DFT results

Within LAK, Ta3NbIr8 in P3m1 is found to have an electronic DOS in a window of about ±0.4 eV centered on the Fermi energy of 0.798 states/eV per atom. A sheet of TiSnSSe3 (+1% uniaxial strain along a shortest lattice vector) was studied in PBE (remark: without LO-TO splitting), where its highest Γ-point phonon frequency equals 328 cm^-1. Sc2InN3 in P-3m1 was studied in PBEsol, where its formation energy equals -1.3 eV per atom. TaVNbCN2 in Amm2 (-1.5% biaxial strain parallel to (010)) was studied in r2SCAN, where its electronic DOS in a window of about ±0.4 eV centered on the Fermi energy equals 0.300 states/eV per atom, its strain energy equals 9.548 meV/atom and its avg. in-plane stress (+ = tension) equals -9.249 GPa. Within AM05, Ni3Au in Pm-3m is found to have an elastic Debye temperature θD of 355.7 K. GeSc4Te7 in P-3m1 (+0.8% biaxial strain parallel to (0001)) was studied in PBE, where its electron effective mass m* equals 0.63 m0. Within LAK, MoTi7N8 in P2/m is found to have an electronic DOS in a window of about ±0.4 eV centered on the Fermi energy of 0.395 states/eV per atom. Within LDA, zirconium diselenide (ZrSe2) in P4_2/nmc (remark: doubtful: it includes the strain energy of another functional's geometry) is found to have a formation energy of -1.1 eV per atom. 8H-zinc sulfide (+1% biaxial strain parallel to (0001)) was studied in HSE06@PBE, where its computed direct band gap equals 3.300 eV. Measurements on unstrained ZnS (8H, P63mc) find a band gap of 3.83 eV. Within SevenNet-l3i5 (machine-learned potential), NaLiFe2F6 in Amm2 (+1% [100] uniaxial strain) (remark: doubtful: it relaxed to a cell whose proportions differ from the given one's by over 8%) is found to have a strain energy of 0.260 meV/atom and a uniaxial tensile stress (negative in compression) of 0.686 GPa. Within PBE, a 2D sheet of WMoO6 (remark: doubtful) is found to have an electron affinity (EA) of 6.9 eV. Within PBEsol, IrAgCu4 in Pm is found to have an average nearest-neighbor distance at the 12-coordinate Ir site of 2.634 angstrom. B2 iron rhodium in Pm-3m was studied in SevenNet-0 (machine-learned potential), where its stiffness matrix element C11 equals 197.3 GPa, its stiffness matrix element C12 equals 217.7 GPa and its stiffness matrix element C44 equals 76.41 GPa. A 2D sheet of TaRe2S5Se (uniaxial strain εyy = -1.2%, y in-plane and ⊥ shortest lattice vector) was studied in PBE (remark: doubtful), where its work function φ equals 4.5 eV. ThBi2 in P4/nmm (P = 1 GPa) was studied in r2SCAN+SOC (remark: doubtful), where its electronic DOS in a window of about ±0.2 eV centered on the Fermi energy equals 0.401 states/eV per atom. InGaAl2Sb4 in Cm was studied in PET-MAD-S 1.6 (machine-learned potential), where its Hill shear modulus equals 25.02 GPa, its aggregate Young's modulus Y (VRH) equals 63.93 GPa, its ν (Hill average) equals 0.277, its empirically estimated Vickers hardness equals 3.779 GPa, its speed of sound (longitudinal, polycrystalline) equals 4.064 km s⁻¹ and its S-wave velocity of the polycrystalline material equals 2.256 km s⁻¹. LaRhSn3 in I4mm was studied in PET-OMat-S (machine-learned potential), where its Hill shear modulus equals 21.01 GPa, its aggregate Young's modulus Y (VRH) equals 57.59 GPa, its stiffness matrix element C11 equals 110.6 GPa, its stiffness matrix element C12 equals 55.52 GPa, its stiffness matrix element C13 equals 54.64 GPa and its stiffness matrix element C33 equals 116.1 GPa. Sn8S3Se3Te2 in Pm was studied in HSE06@PBE, where its computed band gap equals 0.7 eV. Within SevenNet-0 (machine-learned potential), Hg2SSe in Cm is found to have a B0 of 45 GPa. GeSiN2O in Cc (P = 4 GPa) was studied in PBE0, where its computed direct band gap equals 6.245 eV. Al4N2PAs in Pm was studied in PBEsol, where its atomic volume equals 15 Å³ per atom. Co3Pd in C2/m (FM spin arrangement) was studied in LDA (VWN), where its computed band gap equals 0.0 eV. Within HSEsol, Mo3CrN4 in C2/m (P = 15 GPa) is found to have a maximum local spin moment of 2.133 μB. Within HSE06@PBE, InAlPAs in R3m is found to have a computed band gap of 1.5 eV. Within r2SCAN, cubic perovskite cesium cadmium fluoride is found to have an electron effective mass m* of 0.42 m0. Hf2Mo5N7 in C2/m was studied in RPBE, where its electronic DOS in a window of about ±0.4 eV centered on the Fermi energy equals 0.486 states/eV per atom. Within PBEsol, HfNbO4 in P-4m2 (with the lattice vectors of HfTiO4) is found to have an average nearest-neighbor distance ⟨dNN⟩ of 2.033 angstrom and an average nearest-neighbor distance at the 4-coordinate Nb site of 2.019 angstrom. ZrNiSi2 in P4/mmm was studied in MACE-MPA-0 (machine-learned potential), where its stiffness matrix element C44 equals 75.44 GPa. Within r2SCAN+D3(BJ), TaSnS4 in P-3m1 is found to have a density of 5.639 g cm⁻³, an average nearest-neighbor distance ⟨dNN⟩ of 2.530 angstrom, a cell parameter a of 3.442 angstrom, a c-axis length of 24.56 angstrom and an average nearest-neighbor distance at the 6-coordinate Sn site of 2.561 angstrom. Within PET-OMat-S (machine-learned potential), rock-salt tin telluride in Fm-3m (+2.25% biaxial strain parallel to (0001)) is found to have an atomic volume of 33 Å³ per atom. Experimentally, unstrained SnTe (Fm-3m) has a volume of 31.45 Å³/atom (diffraction). Within PBEsol, TaMo2CuAl7 in Cm is found to have a cell parameter a of 9.324 angstrom, a lattice parameter b of 3.700 angstrom, a c-axis length of 9.721 angstrom, a density of 6.339 g cm⁻³, an average nearest-neighbor distance ⟨dNN⟩ of 2.619 angstrom and an interaxial angle β in the conventional cell of 102.3 deg. hafnium trisulfide (HfS3) in P2_1/m was studied in PBE+D3(BJ), where its computed band gap equals 1.0 eV. Experimentally, it has an optical gap of 1.95 eV (ZrSe3 type, diffuse reflectance spectroscopy).